First-principles data

ordered CsPbCl1.5I1.5 in Pmm2, P = 1 GPa by PET-OMAD-S+D3(BJ) (machine-learned potential) -> atomic volume 38 A^3/atom
N5Nb4V in P-6m2, +2% (0001) biaxial strain by LDA -> atomic volume 10 A^3/atom
cubic BaTiO3 in Pm-3m by r²SCAN -> atomic volume 13 A^3/atom [measured: volume = 13.61 Å³/atom (diffraction)]
Sr2ZnN2 in I4/mmm by LDA -> atomic volume 18 A^3/atom [measured: volume = 19.24 Å³/atom (diffraction)]
YSc3O6 in R3 by PET-OMat-S (machine-learned potential) -> atomic volume 13 A^3/atom
LiO3Ta in R-3c by SevenNet-0+D3(BJ) (machine-learned potential) -> atomic volume 11 A^3/atom [measured: LiO3Ta (R3c): volume = 10.57 Å³/atom (293 K, diffraction)]
LaYSb2 in P4/mmm by LDA -> atomic volume 30 A^3/atom
cubic CsO4Cl in F-43m, -0.5% uniaxial strain along [110] by PBE -> atomic volume 22 A^3/atom [measured: unstrained CsO4Cl (F-43m): volume = 21.01 Å³/atom (diffraction)]